DFT results

Q: What does MS2 give for Cs₂Sn₂Cl₃Br₃ (Pmm2, No. 25) (+2.4% equibiaxial strain in (001), other strain components zero)?
A: The calculated bandgap is 1.25 eV.
In the lab, unstrained CsSnCl1.5Br1.5 (alloy, Pm-3m) shows a band gap of 2.26 eV (diffuse reflectance).

Q: What does r²SCAN give for Y3Sc2AlN6 (P3m1)?
A: The formation energy per atom is -1.87 eV per atom.

Q: What does r²SCAN give for Mn4VO8 (C2/m)?
A: The net magnetization is 1.31 μB/atom.

Task: estimate the PET-MAD-S 1.6 (machine-learned potential) result for Cu₆TaNbTe₈ (P4̄2m, No. 111) (under biaxial strain of -0.8% in the (110) plane).
Answer: energy difference ΔE with respect to the unstrained lattice 0.640 meV/atom and mean in-plane stress σ_∥ (positive = tensile) -0.508 GPa

Q: What does MACE-MPA-0+D3(BJ) (machine-learned potential) give for CuAu-ordered AgInSe₂ (P4̄m2, No. 115) (under biaxial strain of -1.5% in the (110) plane) (remark: without LO-TO splitting)?
A: The ω_max(Γ) is 197 cm⁻¹.
As measured, unstrained AgInSe2 (I-42d) has a highest zone-centre phonon of 219 cm⁻¹ (single crystal, polarised far-infrared reflectivity at room temperature).

Q: What does GGA-PBE give for MoSi (P2₁3, No. 198)?
A: The volume is 14.5 A^3/atom.

Q: What does GGA-PBEsol give for RbSrFe₄As₄ (C2/m, No. 12) (same cell size and shape as KSrFe₄As₄)?
A: The density of states N(E) averaged over approximately E_F ± 0.2 eV is 0.788 states/eV per atom, the degree of spin polarisation around E_F is -22.13 % and the maximum spin magnetic moment on a single atom is 0.198 μB.

Task: estimate the SevenNet-l3i5 (machine-learned potential) result for Li₃Cr₂Zn₃ (P4mm, No. 99) (under biaxial strain of +1.5% in the (001) plane) (remark: doubtful: it relaxed to a cell whose proportions differ from the given one's by over 8%).
Answer: energy difference ΔE with respect to the unstrained lattice 1.040 meV/atom and mean in-plane stress σ_∥ (positive = tensile) 0.688 GPa